Within HSE06, the (010) surface of SrCaZnAs2 (Cmc21) (8.2 Å film) is found to have a calculated energy gap of 0.96 eV.
A (112̄0)-oriented surface of Cd1 Mg2 Te4 Zn1 (R3m) (11.2 Å thick film) was studied in HISS, where its calculated energy gap equals 3.03 eV.
The (110) surface of VPt (P4/mmm) (9.4 Å film) was studied in WC, where its calculated energy gap equals 0.00 eV.
Sc2SbAsO6 (Pm) was studied in HSE06, where its calculated energy gap equals 5.01 eV.
S4 Si1 Sn2 (Cm) was studied in TASK (remark: doubtful: the cells may differ in a second way, such as a distortion that only some of them made, so their differences needn't come from the stated change), where its calculated energy gap equals 2.91 eV. Experimentally, S4 Si1 Sn2 (monoclinic, P21/c) has a band gap of 2.0 eV.
Cu2 S3 Si1 (Cmc2₁) was studied in HSEsol, where its calculated energy gap equals 2.46 eV. In the lab, Cu2 S3 Si1 (Cc) shows a band gap of 2.56 eV (powder).
Within HISS, a (001)-oriented surface of Ba1 La2 O6 Sn1 (P2₁/c) (8.7 Å thick film) is found to have a calculated energy gap of 4.33 eV.
A (101̄0)-oriented surface of Ba2 Mn1 Se6 Ti1 (P3̄m1) (6.0 Å thick film) was studied in HSE06 (remark: not the ground state), where its calculated energy gap equals 0.00 eV.
Within HSE06, a (001)-oriented surface of Au5 Zn2 (C2/c) (3.7 Å thick film) is found to have a calculated energy gap of 0.00 eV.
The (11-20) surface of InCrO2 (R-3m) (4.5 Å film) was studied in PBEsol, where its calculated energy gap equals 0.00 eV.
Cu8 Fe1 (I4/mmm) was studied in PBEsol+DMFT (remark: not the ground state), where its calculated energy gap equals 0.00 eV.
Within HSE06, Cs2 H6 Pd1 (Fm3̄m) is found to have a calculated energy gap of 4.42 eV.